crystal	symmetry	case	method	remark	result	expt.
Rb3NbO8	I-42m	-	GGA-PBE	-	calculated Eg^dir 2.966 eV	-
Rh	-	-	r²SCAN	-	V/N 14 Å^3/atom	volume = 13.75 Å³/atom (diffraction)
IrNiGeSi	Pmc21	-1% uniaxial strain along [010]	PET-OMAD-S (machine-learned potential)	-	V/N 14 Å^3/atom	-
tetragonal WTiO4	#119	-	r²SCAN	-	V/N 11 Å^3/atom	-
orthorhombic NbTaTi2O8	#30	-	MACE-MPA-0 (machine-learned potential)	without LO-TO splitting	highest-frequency Γ mode without LO–TO splitting 641 1/cm	-
tetragonal Al4CuRh	#97	-	MACE-MPA-0 (machine-learned potential)	-	V/N 15 Å^3/atom	-
cubic K3As	#225	+2% equibiaxial strain in (110), other strain components zero	GGA-PBEsol	-	strain energy per atom 2.841 meV atom⁻¹; average in-plane stress (σxx + σyy)/2 (tensile > 0) 0.696 GPa	-
tetragonal Sn2Cs2Cl3Br3	#115	-	GGA-PBEsol	-	calculated electronic band gap 0.7 eV	CsSnCl1.5Br1.5 (alloy, Pm-3m): band gap = 2.26 eV (diffuse reflectance)
orthorhombic InCuSSe	#25	-	PET-MAD-S 1.6 (machine-learned potential)	-	enthalpy of formation -0.6 eV atom⁻¹	-
rhombohedral Mo2Si5C7	#160	-	GGA-PBE	-	electronic density of states near the Fermi level (within about 0.4 eV) 0.269 states/eV per atom	-
hexagonal GaAs	#194	-	PET-OMat-S (machine-learned potential)	-	G_VRH 11.59 GPa; Young's modulus (Voigt–Reuss–Hill average) 33.05 GPa; energy relative to zinc blende 332.2 meV atom⁻¹; Poisson's ratio from the Hill-averaged bulk and shear moduli 0.425; polycrystalline P-wave velocity 3.826 km/s; aggregate shear-wave velocity VS 1.379 km/s	GaAs (F-43m): shear modulus = 48.7 GPa, transverse speed of sound = 3.35 km/s (single crystal, 300 K, piezoelectrically active shear mode); GaAs (cubic, F-43m): longitudinal speed of sound = 5.2 km/s; GaAs (sphalerite, F-43m): Poisson's ratio = 0.29; GaAs (zincblende, F-43m): Young's modulus = 120 GPa
gupeiite (Fe3Si)	-	-	GGA-PBEsol	-	a-axis lattice constant 5.532 Å; calculated density 7.676 g/cm³; mean nearest-neighbour distance 2.395 Å	a = 5.64 Å, density = 7.25 g/cm³ (D0_3, from lattice parameters)
WSeTe	-	sheet	HSE	-	calculated Eg^dir 2.056 eV	-
orthorhombic In8NiAu	#21	-	rSCAN	doubtful: the k-mesh, or the interpolation on it, may be too coarse	electronic density of states near the Fermi level (within about 0.2 eV) 0.443 states/eV per atom	-
hexagonal Pt3LaB	#191	biaxially strained by +0.8% in the (0001) plane	GGA-PBEsol	-	electronic density of states near the Fermi level (within about 0.2 eV) 0.508 states/eV per atom; strain energy per atom 1.846 meV atom⁻¹; average in-plane stress (σxx + σyy)/2 (tensile > 0) 2.105 GPa	-
hexagonal AgBaAs	#194	biaxially strained by -1.5% in the (10-10) plane	GGA-PBEsol	-	strain energy per atom 4.040 meV atom⁻¹; average in-plane stress (σxx + σyy)/2 (tensile > 0) -1.629 GPa	-
monoclinic InSb3Se2Te4	#8	-	PET-OMat-S+D3(BJ) (machine-learned potential)	-	bulk modulus B0 34 GPa	-
rhombohedral HgCdTe2	#160	-	PBE+D3(BJ)	-	V/N 35 Å^3/atom	-
monoclinic WSnSe4	#10	-	rev-vdW-DF2	-	calculated density 7.139 g/cm³; mean nearest-neighbour distance 2.581 Å; a-axis lattice constant 5.804 Å; lattice constant b 3.585 Å; lattice parameter c 6.923 Å; conventional unit cell angle β 93.08 °	-
WVS3Se	P3m1	+2% uniaxial strain along [11-20]	PBE+D3(BJ)	-	V/N 18 Å^3/atom	-
NaCl-type SnAs	-	-	r²SCAN	-	enthalpy of formation -0.1 eV atom⁻¹	-
monoclinic ZrO2	P21/c	-	r²SCAN	-	E − E_fluorite -55.57 meV atom⁻¹	-
B2 AlSc	-	biaxially strained by +4.5% in the (111) plane	GGA-PBE	-	wavenumber of the lowest-lying optical phonon at the Brillouin zone centre (negative if imaginary) 224.7 1/cm	-
monoclinic FeKSe2	#15	biaxially strained by -3% in the (001) plane	PET-OMat-S (machine-learned potential)	not the ground state	strain energy per atom 4.837 meV atom⁻¹; average in-plane stress (σxx + σyy)/2 (tensile > 0) -1.025 GPa	-